Simulation summary

BaCdF$_4$ in P4/mmm, tetragonal was studied in DFT (PBEsol) (remark: doubtful), where its directional harmonic mean hole mass ⟨1/m$_h$*⟩⁻¹ equals 1.908 m0. Within vdW-DF-cx, CuGaS$_2$ in R$\bar{3}$m, rhombohedral is found to have an atomic volume of 19.6 Å^3/atom. Experiment gives CuGaS2 (I-42d) a volume of 18.72 Å³/atom (diffraction). Within PET-OMat-S (machine-learned potential), TiTaN in P3m1 is found to have an elastic stiffness c44 of 85.54 GPa, a Voigt-Reuss-Hill Poisson ratio ν$_{VRH}$ of 0.299, a longitudinal sound speed in the polycrystalline material of 5.866 km/s, a transverse elastic wave velocity in the polycrystal of 3.139 km/s and an elastic Debye temperature θ$_D$ of 444.3 K. rock-salt LaP in Fm-3m (at 4 GPa) was studied in PBE+rVV10L (remark: without LO-TO splitting), where its highest-frequency Γ mode without LO–TO splitting equals 179 cm⁻¹.